Simulation summary

* AuPtRhLu [Pmmm]: PET-MAD-S 1.6 (machine-learned potential) formation energy -0.87 eV per atom
* GaZr4GeC2 [P-6m2]: PET-OMAD-S (machine-learned potential) elastic stiffness coefficient c44 92.54 GPa, ν_VRH 0.234, longitudinal wave speed cL in a polycrystal 5.997 km/s, vt (polycrystal) 3.534 km/s, Debye temperature from elastic constants 459.4 K
* ordered GaInTe2.5Se0.5 [Cm]: r2SCAN+D3(BJ) (remark: without LO-TO splitting) highest phonon wavenumber at q = 0 (without LO–TO splitting) 249 cm⁻¹
* YBaF5 [P4/mmm], -0.75% biaxial strain in the (001) plane: DFT (PBEsol) lowest optical phonon frequency at Γ (imaginary shown as negative) 89.73 cm⁻¹, average high-frequency dielectric constant 2.739, directionally averaged long-wavelength refractive index 1.655, linear birefringence (e-ray index minus o-ray index) -0.024
* TaZrHf2Se2Te6 [P1]: optB88-vdW DOS within ~0.4 eV of EF 0.420 states/eV per atom, ΔE_mix vs. Cm HfZrSeTe3 and Cm HfTaSeTe3 1.237 meV atom⁻¹
* WN2 (tungsten dinitride) [P-6m2]: PET-OMAD-S (machine-learned potential) atomic volume 9.4 Å³ per atom [expt.: WN2 (R-3m): volume = 13.18 Å³/atom (diffraction)]
* LaLiTe2 [P3m1]: DFT (PBEsol) ρ_calc 4.977 g/cm³, average nearest-neighbor distance ⟨dNN⟩ 2.857 Å, a 4.554 Å, lattice constant c 7.449 Å, average distance from the La site to its 6 nearest neighbors 3.194 Å
* GaZr2N [R-3m]: DFT (PBEsol) bulk elastic modulus 154 GPa
* CaSr2I6 [P-62m]: DFT (PBEsol) electron effective mass 0.43 m_0
* HfSi5C6 [R3]: r2SCAN meta-GGA total (electronic + ionic) dielectric constant 13.1
* MgLaCu2Zn2 [P-3m1], on the lattice of MgLaAu2Zn2: DFT (PBEsol) DOS within ~0.2 eV of EF 0.679 states/eV per atom
* InAgSeTe [I2_12_12_1]: HSE06 hybrid DFT calculated bandgap energy 0.94 eV
* ordered Sc0.25Al0.75N [P3m1], -3% biaxial strain in the (0001) plane: DFT (PBEsol) strain energy 23.96 meV atom⁻¹, average in-plane stress (tensile positive) -11.81 GPa
* Al5NbTaTi [P4/mmm]: PET-OMat-S (machine-learned potential) elastic stiffness coefficient c44 82.84 GPa, ν_VRH 0.285
* CaBr2 (calcium bromide) [Fm-3m]: HSE06 hybrid DFT calculated direct gap Eg,dir 5.095 eV
* W3B2 [P4/mbm]: PET-OMat-S (machine-learned potential) atomic volume 11.7 Å³ per atom